DFT results

Calculations on Ta$_2$ZrWC$_2$ in #156 with MACE-MPA-0 (machine-learned potential) yield a V/N of 14.0 A^3/atom. Calculations on potassium metatantalate (KTaO$_3$) in #65 with SevenNet-l3i5 (machine-learned potential) yield a V/N of 13.8 A^3/atom. Experiment gives KTaO3 (Pm-3m) a volume of 12.69 Å³/atom (298 K, diffraction). With MACE-MPA-0 (machine-learned potential), we obtain for Ti$_4$NiAg in #123 a V/N of 16.0 A^3/atom. With r2SCAN+D3(BJ)-ATM, we obtain for Al$_6$Si$_5$ in #167 a V/N of 19.0 A^3/atom. Calculations on disodium disulfide (NaS) in #2 with GGA-PBEsol yield a V/N of 24.0 A^3/atom. In the lab, NaS (R-3m) shows a volume of 26.23 Å³/atom (diffraction). With BLYP, we obtain for lithium tetrathioantimonate (Li$_3$SbS$_4$) in #121 a V/N of 23.7 A^3/atom. With PET-OMat-S+D3(BJ) (machine-learned potential), we obtain for B3N2As in I-4m2 (at 2.5 GPa) a V/N of 8.0 A^3/atom. With r2SCAN+SOC, we obtain for Cr3Si-type Mo$_3$Sn (under biaxial strain of +0.8% in the (110) plane) a V/N of 16.7 A^3/atom. With LDA, we obtain for tribarium silicate (Ba$_3$SiO$_5$) in #215 a V/N of 17.4 A^3/atom. When Ba3SiO5 (I4/mcm) is measured, the volume is 16.62 Å³/atom (diffraction). With GGA-PBEsol, we obtain for InVO4 in Cmcm a V/N of 13.6 A^3/atom. When it is measured, the volume is 13.53 Å³/atom (diffraction). Calculations on aluminium nitride (AlN) in #136 (uniaxial strain ε = +1.5% along [110]) with GGA-PBEsol yield a V/N of 11.0 A^3/atom. In the lab, unstrained AlN (P63mc) shows a volume of 10.43 Å³/atom (diffraction). Calculations on CaTiIr$_2$Ge in #119 with r²SCAN yield a V/N of 18.5 A^3/atom. Calculations on FrCdICl$_2$ in #123 with r²SCAN yield a V/N of 34.1 A^3/atom. With r²SCAN, we obtain for Li$_2$Be$_2$PBi in #99 a V/N of 16.1 A^3/atom. Calculations on K$_3$F$_2$Cl in #164 with WC yield a V/N of 22.2 A^3/atom. With r²SCAN, we obtain for NaGaAs in #12 a V/N of 23.2 A^3/atom. Calculations on Li2NaInCl6 in R3 (-1.6% biaxial strain in the (10-10) plane) with GGA-PBEsol yield a V/N of 21.3 A^3/atom. Calculations on scheelite-type barium molybdate(VI) (under biaxial strain of +1.5% in the (001) plane) with PET-OMat-S (machine-learned potential) yield a V/N of 17.7 A^3/atom. In experiments on unstrained BaMoO4 (I41/a), the volume is 16.67 Å³/atom (298 K, diffraction). With r²SCAN, we obtain for AlB$_3$P$_3$As in #6 a V/N of 14.3 A^3/atom. Calculations on Sc$_2$CSe in #194 with HSE yield a V/N of 16.3 A^3/atom. With PET-MAD-S 1.6 (machine-learned potential), we obtain for InAlN2 in P3m1 (-0.8% uniaxial strain along [1-100]) a V/N of 12.8 A^3/atom. With r²SCAN, we obtain for kotulskite (palladium monotelluride) (under biaxial strain of +1.2% in the (10-10) plane) a V/N of 21.9 A^3/atom. Experiment gives unstrained PdTe (P63/mmc) a volume of 21.17 Å³/atom (diffraction). With r²SCAN, we obtain for Si$_3$CSn$_2$ in #44 (under biaxial strain of -1.5% in the (100) plane) a V/N of 20.3 A^3/atom. Calculations on magnesium orthogermanate (Mg$_2$GeO$_4$) in #36 with r²SCAN yield a V/N of 9.4 A^3/atom. As measured, Mg2GeO4 (Fd-3m) has a volume of 10.01 Å³/atom (diffraction).